First-principles data

* cubic manganese hexafluorozirconate, +1% biaxial strain in the (001) plane, other dimensions held: HSE06+BSE Eb (lowest direct exciton) 1.855 eV, n_BSE(589 nm) 1.437
* F1 H4 N1 (P-43m, No. 215): HSE06+BSE Eb (lowest direct exciton) 1.107 eV, E_opt (first bright exciton) 7.488 eV, n_BSE(589 nm) 1.613; vs expt.: F1 H4 N1 (solid, P63mc): refractive index = 1.315 (at 589 nm, hexagonal)
* Br1 O3 Tl1 (R3m, No. 160): HSE06+BSE Eb (lowest direct exciton) 0.962 eV, E_opt (first bright exciton) 4.370 eV, n_BSE(589 nm) 2.146
* Al1 H1 O3 Sr2 (I4mm, No. 107), at 12 GPa: HSE06+BSE Eb (lowest direct exciton) 0.613 eV, E_opt (first bright exciton) 5.494 eV, n_BSE(589 nm) 2.033
* HfO2 (hafnium oxide) (P4_2/nmc, No. 137), +5.4% shear strain between [001] and [110]: HSE06+BSE Eb (lowest direct exciton) 0.411 eV, n_BSE(589 nm) 2.239; vs expt.: unstrained HfO2 (phase not stated): refractive index = 1.95 (infrared)
* CH4 (methane) (I-43m, No. 217), at 0.5 GPa: HSE06+BSE Eb (lowest direct exciton) 1.814 eV, E_opt (first bright exciton) 7.778 eV, n_BSE(589 nm) 1.555
* MgCa2F6 (P-31m), -3% uniaxial strain along [0001]: HSE06+BSE Eb (lowest direct exciton) 1.506 eV, E_opt (first bright exciton) 7.460 eV, n_BSE(589 nm) 1.515
* MgO (magnesium oxide) (P4_2/mnm, No. 136): HSE06+BSE Eb (lowest direct exciton) 0.622 eV, n_BSE(589 nm) 1.782; vs expt.: MgO (Fm-3m): exciton binding = 0.08 eV (by optical reflectance), refractive index = 1.735 (at 589 nm)
* Y2O3 (yttrium oxide) (C2/m, No. 12): HSE06+BSE Eb (lowest direct exciton) 0.543 eV, n_BSE(589 nm) 2.120; vs expt.: Y2O3 (Ia-3): refractive index = 1.92 (average index)
* cubic perovskite RbZnF3 (Pm-3m): HSE06+BSE Eb (lowest direct exciton) 1.141 eV, E_opt (first bright exciton) 6.795 eV, n_BSE(589 nm) 1.553; vs expt.: refractive index = 1.508 (powder, at 589 nm, grain immersion)
* F6 Ga1 In1 Sn1 (P3, No. 143): HSE06+BSE Eb (lowest direct exciton) 0.570 eV, E_opt (first bright exciton) 3.451 eV, n_BSE(589 nm) 2.072
* GeF4 (germanium tetrafluoride) (I-43m, No. 217), at 2 GPa: HSE06+BSE Eb (lowest direct exciton) 3.070 eV, E_opt (first bright exciton) 5.793 eV, n_BSE(589 nm) 1.464